DFT results

CaAg$_2$In (Fm$\bar{3}$m, #225), at a pressure of 1.5 GPa by DFT (r2SCAN) → lattice constant a 6.950 Å, density 7.333 g/cm³, mean distance to the nearest neighbour 3.009 Å, shortest distance from Ag to its first shell of neighbours 3.009 Å, longest distance from Ag to its first shell of neighbours 3.009 Å, change in volume -2.251 %
ordered AlSb$_{0.6}$As$_{0.4}$ (Cm, #8) by MACE-MPA-0 (machine-learned potential) → lowest optical phonon at the zone centre (negative if imaginary) 63.05 cm⁻¹
MgAu5Al (P4/mmm) by OFR2 → calculated band gap 0.0 eV
Zr$_2$Co$_2$Ag (Immm, #71), +1.5% biaxial strain parallel to (001) by hybrid DFT (HSE06) (remark: doubtful: it relaxed to a cell whose proportions differ from the given one's by over 8%) → calculated band gap 0.0 eV
IrCu$_3$ (Pm$\bar{3}$m, #221) by hybrid DFT (HSE06) (remark: doubtful) → density of states within about 0.2 eV of the Fermi level 0.553 states/eV per atom
ScRhGa5 (P4/mmm) by BLYP → formation energy -0.4 eV per atom
h-MgO (P6$_3$/mmc, #194), +0.75% biaxial strain parallel to (11$\bar{2}$0) by DFT (PBEsol) → volume 11 Å³ per atom [measured: unstrained MgO (Fm-3m): volume = 9.35 Å³/atom (300 K, diffraction)]
MoRu$_2$Cu (P4/mmm, #123) by hybrid DFT (HSE06) → formation energy 0.1 eV per atom
YCuAg (Cmcm, #63) by DFT (PBEsol) → density of states within about 0.2 eV of the Fermi level 0.626 states/eV per atom, shear modulus (Hill average) 34.42 GPa, Young's modulus (Hill average) 91.80 GPa, Drude plasma energy (mean over directions) 4.479 eV, resistivity times mean free path, ρλ (mean over directions) 13.12 10⁻¹⁶ Ω m², Poisson's ratio (Hill average) 0.333
SrTl (Pm$\bar{3}$m, #221) by DFT (r2SCAN) → calculated band gap 0.0 eV
AlB$_3$Sb$_4$ (R3m, #160) by DFT (r2SCAN) → density of states within about 0.2 eV of the Fermi level 0.084 states/eV per atom
Ca2H2O2ClBr (P3m1) by OFR2 → mean electron effective mass 0.40 electron masses
L12-ordered Ni$_3$Co, +0.8% biaxial strain parallel to (001) by DFT (r2SCAN) (remark: doubtful: the cells may be in different spin or electronic states, so their differences needn't come from the stated change) → volume 11 Å³ per atom
In3AlP2As2 (Amm2) by DFT (PBEsol) → formation energy -0.3 eV per atom
Cd$_2$ScZn (F$\bar{4}$3m, #216) by vdW-DF3-opt2 → formation energy -0.2 eV per atom
YPdCu$_4$ (R3m, #160), fixed YPdAu$_4$ cell by DFT (r2SCAN) (remark: without LO-TO splitting) → highest zone-center phonon frequency 166 cm⁻¹
CsLiZnO$_2$ (I$\bar{4}$m2, #119) by rSCAN (remark: doubtful) → hole mass (harmonic mean over directions) 2.618 m_e
La$_3$Ge (I4/mmm, #139) by PET-OMAD-S (machine-learned potential) (remark: without LO-TO splitting) → highest zone-center phonon frequency 111 cm⁻¹
Ga6ScAlO12 (R-3) by DFT (LDA) (remark: doubtful: it includes the strain energy of another functional's geometry) → formation energy -2.4 eV per atom
Cu$_2$SiS$_3$ (Imm2, #44) by hybrid DFT (HSE06) → lowest optical phonon at the zone centre (negative if imaginary) 72.65 cm⁻¹
V6Mo3MnCr2 (Cmmm), -1.2% uniaxial strain along [010] by DFT (r2SCAN) → lattice constant a 4.240 Å, lattice constant b 12.46 Å, lattice constant c 5.970 Å, density 7.923 g/cm³, mean distance to the nearest neighbour 2.533 Å, shortest distance from Mn to its first shell of neighbours 2.510 Å
CsRbHgF6 (P3m1) by PET-MAD-S 1.6 (machine-learned potential) → volume 18 Å³ per atom
InBi (F-43m) by DFT (LDA) → density of states within about 0.4 eV of the Fermi level 0.153 states/eV per atom
Ta$_3$N$_2$ (R$\bar{3}$c, #167) by hybrid DFT (HSE06) → density of states within about 0.2 eV of the Fermi level 0.348 states/eV per atom